Simulation summary

[r²SCAN+rVV10] MgCl2·2H2O (#12): band gap pressure coefficient = 84.6 meV/GPa, computed slope of Eg versus the natural logarithm of volume = -2.01 eV, computed V(∂Eg^dir/∂V) = -2.01 eV, modulus of hydrostatic compression = 23.8 GPa
[r²SCAN+U] BaMn(SO4)2 (C2/m): a-axis hole effective mass = 3.5 m0, effective hole mass parallel to b = 8.3 m0
[r²SCAN+rVV10] Y4SbTe2S (#10): nearest-neighbour Y–S distance = 2.78 angstrom, nearest-neighbour Y–Sb distance = 2.97 angstrom, nearest-neighbour Y–Te distance = 3.05 angstrom
[r²SCAN+rVV10] FrLaZnSe3 (Cmcm): nearest-neighbour Zn–Se distance = 2.43 angstrom, nearest-neighbour La–Se distance = 2.98 angstrom, nearest-neighbour Fr–Se distance = 3.70 angstrom
[DFT-r2SCAN] Sc2Ru5GeSi2 (#127): Bader volume averaged over Sc sites = 10.3 Å^3, Bader volume averaged over Ru sites = 18.6 Å^3, Bader volume averaged over Ge sites = 13.9 Å^3, Bader volume averaged over Si sites = 9.8 Å^3
[r²SCAN shifted to the HSE06 gap] Sr3Ga2N4 (#52): long-wavelength index of refraction = 2.30, ε∞ = 5.28, refractive index at 589 nm = 2.42, optical anisotropy Δn in the long-wavelength limit = 0.082, birefringence at 589 nm = 0.080, Abbe number Vd = 13
[r²SCAN with spin–orbit coupling] Rb2Sn3Br8 (#12): r2SCAN band gap with spin-orbit coupling = 2.78 eV
[r²SCAN+rVV10] Cs2U2Te5 (#64): magnetic moment per atom = 0.44 Bohr magnetons per atom
[DFT-r2SCAN] K2BaOsO5 (Immm): valence-band separation Ev1 − Ev2 within the VBM spin channel = 0.00 eV
[DFT-r2SCAN] Ti2Pd2Cu3 (#12): unscreened Drude ħω_p = 3.30 eV, lowest unscreened intraband plasma energy over electric-field directions = 2.03 eV, lowest plasmon excitation energy = 11.93 eV, solar absorptivity of the opaque material = 47 %, light transmittance τv of a 10 nm layer = 21 %, width of the hyperbolic frequency range = 0.00 eV
[r²SCAN+U] Cr4O7 (#2): average partial charge on chromium by Bader partitioning = 1.98 e, average partial charge on oxygen by Bader partitioning = -1.13 e
[r²SCAN+rVV10] Ca2YMgTe4 (#10): absorption cross section per particle volume (C_abs/V) for a small sphere immersed in water, 400 to 700 nm = 2.3 μm²/μm³, absorption cross section per particle volume (C_abs/V) for a small sphere immersed in water, 700 to 1350 nm = 13 μm²/μm³
[DFT-r2SCAN] V6Cr5Ni (#71): formation energy per atom = -0.02 eV/atom
[DFT-r2SCAN] Na3Eu(CO3)3 (#40): cell volume per atom = 12.2 Å^3/atom; vs experimental value: volume = 12.24 Å³/atom (diffraction)
[DFT-r2SCAN] TiMo15 (#65): Bader volume averaged over Ti sites = 9.8 Å^3, Bader volume averaged over Mo sites = 16.0 Å^3
[DFT-r2SCAN] CuAg2Al6 (#71): elastic stiffness C11 = 151 GPa, elastic stiffness C12 = 86.1 GPa, elastic stiffness C13 = 56.8 GPa, elastic stiffness C22 = 130 GPa, elastic stiffness C23 = 75.5 GPa, elastic stiffness C33 = 158 GPa